Simulation summary

| Formula | Space group | Theory | Remark | Computed VBM–CBM gap [eV] | measured |
|---|---|---|---|---|---|
| Cr2PuO7 | Cmc21 | r2SCAN | - | 1.2 | - |
| tetragonal Co$_{2}$Ge$_{2}$Nd | I4/mmm, tetragonal | r2SCAN | 4f levels left out | 0.0 | - |
| tetragonal PdHgCs$_{2}$I$_{6}$ | I4/mmm | HSEsol | - | 1.8 | - |
| cubic Cs$_{3}$TaTe$_{4}$ | I$\bar{4}$3m, cubic | HSE06 | - | 2.2 | - |
| MnAlF5 | C2/c | r2SCAN+U | - | 5.0 | - |
| δ-GaSe | P63mc | HSE06+D3 | - | 1.6 | GaSe (P63mc): band gap 2.3 eV (film, 3 layers, 77 K, scanning tunnelling spectroscopy) |
| rhombohedral ZnPbF$_{6}$ | R$\bar{3}$ | HSE06 | - | 4.1 | - |
| tetragonal MoNbSr$_{2}$O$_{6}$ | I4/m | HSE06 | - | 1.3 | - |
| trigonal AuLu$_{2}$NaO$_{4}$ | P$\bar{3}$m1 | DD-r2SCANH with spin-orbit coupling | - | 4.2 | - |
| hexagonal Th$_{7}$Ge$_{3}$ | P6$_{3}$mc | LDA | - | 0.0 | - |
| trigonal InO$_{3}$H$_{3}$ | P31m | r2SCAN+rVV10 | - | 3.5 | InO3H3 (Im-3): band gap 5.15 eV |
| cubic PbScNa | F$\bar{4}$3m | r2SCAN | - | 0.9 | - |
| tetragonal BeZn$_{2}$MgTe$_{4}$ | I$\bar{4}$ | HSE06 | - | 2.8 | - |
| orthorhombic SnPbF$_{8}$ | Cmmm | r2SCAN | - | 2.8 | - |
| tetragonal UThC$_{4}$ | P4/mmm | r2SCAN | - | 0.0 | - |
| MnFePd2 | I4/mmm | r2SCAN | - | 0.0 | - |
| monoclinic Ti$_{6}$O$_{13}$H$_{2}$ | C2/m | r2SCAN+rVV10 | - | 3.4 | - |
| monoclinic HgLa$_{2}$O$_{4}$ | C2/m | HSE06 | - | 3.8 | - |
| orthorhombic LiPO$_{3}$ | C222$_{1}$ | DD-RSH-CAM | - | 11.3 | - |
| tetragonal ZrRbF$_{5}$ | P4/mmm | HSE06 | - | 8.2 | - |
| Cs2ThUTe6 | Fm-3m | HSE06 | - | 0.0 | - |
| Zn2(Se2)2·11H2O | P21 | r2SCAN+rVV10 | - | 1.8 | - |
| trigonal ZnSr$_{2}$O$_{2}$Br$_{2}$ | P$\bar{3}$m1 | HSEsol | - | 3.1 | - |
| baddeleyite-type LuOF | - | r2SCAN | - | 5.2 | - |